{"formula": "Al3NP2", "sg": "P-4m2", "case": "Te replacing P (site 3 of 3), 1/16 substitution", "xc": "PBEsol+D3", "remark": "doubtful", "net magnetic moment of the simulation cell (spin only) [μB]": 0.067, "largest atomic spin magnetic moment [μB]": 0.003}
{"formula": "Ag2B2TeSe3", "sg": "P1", "xc": "r2SCAN meta-GGA", "ρ_calc [g cm⁻³]": 6.172, "mean NN distance [Å]": 2.244, "lattice parameter a [Å]": 5.888, "b lattice parameter [Å]": 6.098, "lattice constant c [Å]": 10.54, "Te–neighbour distance averaged over the 2 closest atoms [Å]": 2.304}
{"formula": "barium copper cadmium sulfide (Ba2Cu2Cd2S5)", "sg": "C2/m", "xc": "LDA+U", "electron effective mass m* [m₀]": 0.21}
{"formula": "La4SbP2Se", "sg": "P2/m", "case": "As replacing P (site 1 of 2), 1/8 substitution", "xc": "GGA-PBEsol", "ΔE_sub [eV]": 0.05}
{"formula": "magnesium cadmium mercury telluride (MgCd6HgTe8)", "sg": "Pm", "case": "P replacing Te (site 7 of 8), 1/16 substitution", "xc": "HSE06 hybrid DFT", "computed largest spacing between adjacent energy levels near the Fermi level [eV]": 1.308, "computed occupied-unoccupied gap [eV]": 0.000}
{"formula": "IrCuAl2", "sg": "Fm-3m", "case": "neutral Ir-on-Cu antisite, 32-atom cell", "xc": "HSE06 hybrid DFT", "electronic DOS in a window of about ±0.4 eV centered on the Fermi energy [states/eV per atom]": 0.259}
{"formula": "Y-Co-Al compound YCoAl2", "sg": "Cmcm", "case": "(001) surface, slab thickness = 3.5 Å", "xc": "GGA-PBEsol", "E_vac − EF [eV]": 3.69}
{"formula": "magnesium scandium oxide (Mg2Sc6O)", "sg": "Fm-3m", "xc": "MACE-MPA-0 (machine-learned potential)", "E_form [eV per atom]": -0.67}
{"formula": "chromium zirconium sulfide (Cr2ZrS4)", "case": "thin (001)-oriented layer, ~11 Å thick, indexed on the ordered crystal's axes, outermost S replaced by O", "xc": "HSE06 hybrid DFT", "remark": "doubtful", "E_vac − EF [eV]": 5.46}
{"formula": "magnesium lead selenide (MgPbSe2)", "sg": "R3m", "xc": "MACE-MPA-0 (machine-learned potential)", "lowest optical phonon frequency at Γ (imaginary shown as negative) [cm^-1]": 59.84}
{"formula": "Sr3Pd2Al9", "sg": "Immm", "case": "Sn substituting for Al (4-fold site), 11.1% Sn", "xc": "HISS", "electronic DOS in a window of about ±0.4 eV centered on the Fermi energy [states/eV per atom]": 0.314}
{"formula": "zirconium niobium carbide (ZrNb2C2)", "sg": "Immm", "case": "(100) surface, slab thickness = 8.1 Å", "xc": "HSE06 hybrid DFT", "E_vac − EF [eV]": 3.34}
{"formula": "WNi2", "sg": "Immm", "case": "(110) surface, 6.4 Å film", "xc": "WC", "remark": "doubtful: it includes the strain energy of another functional's geometry", "surface formation energy [J/m^2]": 2.91}
{"formula": "Ti2Pt2SSe7", "sg": "P3m1", "case": "Te replacing Se (site 6 of 7), 1/21 substitution", "xc": "rVV10", "electronic DOS in a window of about ±0.4 eV centered on the Fermi energy [states/eV per atom]": 0.408}
{"formula": "BaSrSbI (11-20)", "sg": "R3m", "case": "slab thickness = 4.9 Å", "xc": "MS1", "computed bandgap [eV]": 1.72}
{"formula": "Lu-Ir-Al compound LuIrAl", "sg": "P-62m", "case": "(10-10) surface, slab thickness = 12.0 Å", "xc": "r2SCAN meta-GGA", "E_vac − EF [eV]": 3.24}
{"formula": "Sr-Al compound SrAl", "sg": "Cmcm", "case": "neutral Al-site vacancy (4-fold site), Al-rich limit, 32-atom supercell", "xc": "rMS-RPBEl", "remark": "doubtful: it includes the strain energy of another functional's geometry", "E_form [eV]": 1.04}
{"formula": "Ni-Cu-Al compound Ni2CuAl3", "sg": "P4/mmm", "xc": "GGA-PBEsol", "c33 [GPa]": 203.0, "c44 [GPa]": 120.5, "ν_VRH": 0.306}
{"formula": "Ba-Cu-Al compound BaCu2Al", "sg": "R-3m", "case": "(10-10) surface, slab thickness = 7.4 Å", "xc": "HSE06 hybrid DFT", "computed bandgap [eV]": 0.00}
{"formula": "Hf3PtS4Te4", "sg": "P2/m", "xc": "MS-PBEl", "electronic DOS in a window of about ±0.4 eV centered on the Fermi energy [states/eV per atom]": 0.265}
{"formula": "NiCo2Te4", "sg": "I41/amd", "case": "neutral Co vacancy, 28-atom cell, from the pure elements", "xc": "HSE06 hybrid DFT", "remark": "doubtful: it includes the strain energy of another functional's geometry", "E_form [eV]": 1.68}
{"formula": "ZrRuSb", "sg": "F-43m", "case": "(110) surface, 6.6 Å film", "xc": "HSE06 hybrid DFT", "computed bandgap [eV]": 0.00}
{"formula": "Co-Pt-Ni compound Co2PtNi2", "case": "thin (001)-oriented layer, thickness ≈ 8 Å, indexed as {110} in the underlying tetragonal cell", "xc": "DFT-LDA", "computed bandgap [eV]": 0.00}
{"formula": "MgLu2TiO6", "sg": "P21/c", "xc": "HSE06 hybrid DFT", "computed bandgap [eV]": 5.09}
{"formula": "MgPdAuZn", "sg": "F-43m", "xc": "GGA-PBEsol", "remark": "without LO-TO splitting", "highest optical phonon frequency at Γ [cm^-1]": 275}
{"formula": "La3Pd2Sn4", "sg": "C2/m", "case": "(010) surface, 4.7 Å film", "xc": "vdW-DF-cx", "E_vac − EF [eV]": 2.85}
{"formula": "VRh2Pt", "sg": "Ama2", "case": "neutral Rh-on-V antisite, 32-atom cell", "xc": "GGA-PBEsol", "electronic DOS in a window of about ±0.4 eV centered on the Fermi energy [states/eV per atom]": 0.964}
{"formula": "barium palladium aluminum silicide (BaPdAlSi2)", "sg": "I-4m2", "case": "Rb replacing Ba, 1/5 substitution", "xc": "TM", "remark": "doubtful: it includes the strain energy of another functional's geometry", "ΔE_sub [eV]": 2.28}
{"formula": "Li2ZnSiS4 (100)", "sg": "I-4", "case": "slab thickness = 13.8 Å", "xc": "r2SCAN+D4", "electron affinity [eV]": 3.20}
{"formula": "strontium palladium fluoride (SrPdF6)", "sg": "R-3m", "xc": "GGA-PBEsol", "remark": "doubtful", "directional harmonic mean hole mass ⟨1/mh*⟩⁻¹ [m₀]": 4.870}
{"formula": "tantalum niobium nitride (TaNb7N5)", "sg": "Amm2", "case": "neutral Nb-site vacancy (site 1 of 4), 26-atom supercell, referenced to the pure elements", "xc": "PET-OMat-S (machine-learned potential)", "E_form [eV]": 1.93}
{"formula": "BaZnO2", "sg": "P3121", "measured": "volume 16.84 Å³/atom (diffraction)", "xc": "r2SCAN meta-GGA", "average volume per atom [Å³/atom]": 16.8}